Calculated properties

DFT-PBEsol run on Na₄SSe (space group P4/mmm) finished: softest optical mode frequency at q = 0 (negative if unstable) = 116.3 cm-1
GFN1-xTB (tight binding) run on TaNb₃Se₈ (tantalum niobium selenide) (space group P2/m) finished: bulk elastic modulus = 55 GPa
DFT-PBEsol run on MgNiF4 (space group Cmmm) finished: ΔHf = -2.60 eV per atom
MACE-MPA-0 (machine-learned potential) run on ZnHg2STe2 (space group P3m1) finished: mean atomic volume = 31.2 Å³/atom
PBE+U run on Gd₃Rh₃Al₈ intermetallic (space group Immm) finished: maximum spin magnetic moment on a single atom = 6.970 Bohr magnetons
AM05 run on Ca₃Hg₂ intermetallic (space group P4/mbm) finished: softest optical mode frequency at q = 0 (negative if unstable) = 52.20 cm-1
r2SCAN+D4 run on LiCaGa intermetallic (space group P-6m2), (0001) biaxial strain, ε = -2.4% finished: calculated band-gap energy = 0.00 eV
GFN1-xTB (tight binding) run on CuPt-ordered AlGaAs₂ (remark: without LO-TO splitting) finished: highest optical phonon frequency at Γ = 322 cm-1
DFT-PBEsol run on Fe₃PdN (iron palladium nitride) (space group Pm-3m), (001)-plane biaxial strain: +3%, cell clamped out of plane finished: magnetic moment per atom = 1.65 μB/atom
CHGNet 0.3.0 (machine-learned potential) run on CaSnO₃ (calcium stannate) (space group Pm-3m), at the lattice parameters of SrSnO₃ finished: bulk elastic modulus = 134 GPa [lab value: unstrained CaSnO3 (Pnma): bulk modulus = 166 GPa (powder, ultrasonic interferometry)]
MACE-MPA-0 (machine-learned potential) run on SnSi₂O₆ (space group C222), [010] axis strained uniaxially by -2.4% finished: E_strained − E_unstrained = 1.570 meV/atom, uniaxial stress (+ tensile, − compressive) = -1.222 GPa
BLYP run on TiMg₂GeO₆ (space group R3), (0001) biaxial strain, ε = -0.5% finished: electron band mass = 1.33 m₀
WC run on PtPd₂ intermetallic (space group Cmmm) (remark: doubtful) finished: average DOS within approximately ±0.4 eV of the Fermi level = 1.531 states/eV per atom
DFT (LDA) run on NaSbF₆ (sodium hexafluoroantimonate) (space group Fm-3m) finished: mean atomic volume = 16.9 Å³/atom [lab value: volume = 17.13 Å³/atom (diffraction)]
DFT-PBE run on Ta₉Co₂S₆ (tantalum cobalt sulfide) (space group P-62m), (0001) biaxial strain, ε = +0.75% finished: mean atomic volume = 18.2 Å³/atom
DFT-PBEsol run on SnGa₂O₄ (tin gallium oxide) (space group Ama2) finished: density ρ = 5.165 g/cc, mean nearest-neighbour (NN) spacing = 1.884 Å, unit-cell parameter a = 8.441 Å, lattice parameter b = 9.489 Å, unit-cell parameter c = 5.172 Å, average distance from the Sn site to its 5 nearest neighbors = 2.420 Å
DFT (r2SCAN) run on Pb₂STe (space group Pmm2), (100) biaxial strain, ε = -1.5% finished: distance from S to its farthest first-shell neighbor = 3.557 Å, relative change in the (100) interplanar spacing = 1.175 %
PET-OMat-S+D3(BJ) (machine-learned potential) run on Sr₂ZrTiO₆ (strontium zirconium titanium oxide) (space group Fm-3m), (111) biaxial strain, ε = -2% finished: E_strained − E_unstrained = 10.02 meV/atom, average in-plane stress (tensile positive) = -6.218 GPa
DFT-PBE run on LaYTa₂O₈ (lanthanum yttrium tantalum oxide) (space group C2), (100) biaxial strain, ε = -2.4% finished: calculated band-gap energy = 4.00 eV
revTPSS run on stishovite (SiO2) (space group P42/mnm) finished: mean atomic volume = 7.9 Å³/atom [lab value: volume = 7.75 Å³/atom (diffraction)]
rev-vdW-DF2 run on NbW₂ReS₈ (niobium tungsten rhenium sulfide) (space group Pmm2), +1.6% strain along [001], no Poisson relaxation finished: mh* (harmonic average over directions) = 0.711 m₀, E_strained − E_unstrained = 3.110 meV/atom, uniaxial stress (+ tensile, − compressive) = 3.565 GPa
DFT (LDA) run on MnSe (manganese selenide) (space group R-3m) finished: highest Gamma-point phonon wavenumber of the calculated cell = 186.1 cm-1, maximum spin magnetic moment on a single atom = 4.374 Bohr magnetons
GW (G0W0 from PBE) run on LiAsO₂ (lithium metaarsenite) (space group P4mm), at the lattice parameters of LiSbO₂ finished: calculated band-gap energy = 1.94 eV
rev-vdW-DF2 run on MoSnSe₂Te₂ (space group P-6m2) finished: mean atomic volume = 25.1 Å³/atom
DFT-PBE run on Hg₂Cd₄STe₅ (space group P3m1), [0001] axis strained uniaxially by -1% finished: calculated band-gap energy = 0.00 eV
DFT (r2SCAN) run on LuTlNi₆O₈ (lutetium thallium nickel oxide) (space group Pm-3) finished: magnetic moment per atom = 0.40 μB/atom
DFT-PBEsol run on GeSi₅N₈ (space group I-4), (001) biaxial strain, ε = -0.8% (remark: doubtful) finished: mh* (harmonic average over directions) = 1.281 m₀
PW91 run on InGaAl₂O₆ (indium gallium aluminum oxide) (space group Cm) (remark: doubtful: it includes the strain energy of another functional's geometry) finished: ΔHf = -2.24 eV per atom
DFT-PBEsol run on Al₃Ga₂P₂As₃ (space group Imm2) finished: unit-cell parameter a = 3.952 Å, lattice parameter b = 3.952 Å, unit-cell parameter c = 27.92 Å, density ρ = 3.863 g/cc, mean nearest-neighbour (NN) spacing = 2.413 Å
DFT-PBEsol run on B₃P₂As (space group I-4m2), [100] axis strained uniaxially by -1% (remark: doubtful) finished: electron band mass = 0.32 m₀
GW (G0W0 from PBE) run on AlBN2 (space group P-4m2) finished: calculated band-gap energy = 4.46 eV
mBJ run on CdSbAlS4 (space group I-4) finished: calculated minimum direct energy gap = 1.877 eV